Calculated properties

K3AlP2 in Ibam, #72
functional: PET-MAD-S 1.6 (machine-learned potential)
cell volume per atom: 29 Å³ per atom
expt.: K3AlP2 (P-1): volume 29.67 Å³/atom (diffraction)

TiPdCuIn in F-43m
functional: LDA
cell volume per atom: 15 Å³ per atom

WTa5C6 in C222, #21
functional: HSE06
cell volume per atom: 14 Å³ per atom

NbTi2RuN4 in P3m1, #156
functional: r²SCAN
cell volume per atom: 10 Å³ per atom

SrMgPtGe2 in I-4m2
functional: optB88-vdW
cell volume per atom: 21 Å³ per atom

CdHg3F8 in Pm, #6
functional: GGA-PBEsol
cell volume per atom: 13 Å³ per atom

CaPd2GeSi in I4mm, #107
functional: LDA
cell volume per atom: 17 Å³ per atom

Sn3Ge4C in P3m1, #156
functional: GFN1-xTB (tight binding)
cell volume per atom: 23 Å³ per atom

Hf2TaNbGe2 in P-4m2, #115
functional: MS1
cell volume per atom: 18 Å³ per atom

VAu in Pmma
functional: HSE06
cell volume per atom: 15 Å³ per atom

HfAuAl in F-43m, #216
functional: r²SCAN
cell volume per atom: 20 Å³ per atom

inverse Heusler Ti2CoAl
functional: LDA
cell volume per atom: 13 Å³ per atom

TiNbCSi in Pmm2, #25
functional: GGA-PBEsol
cell volume per atom: 14 Å³ per atom

CaTiTeO6 in P312, #149
functional: r²SCAN
cell volume per atom: 13 Å³ per atom

Sc2CuSn in F-43m
functional: PET-MAD-S 1.6 (machine-learned potential)
cell volume per atom: 19 Å³ per atom

RhPdZnAl in P4mm, #99, at p = 12 GPa
functional: LDA
cell volume per atom: 12 Å³ per atom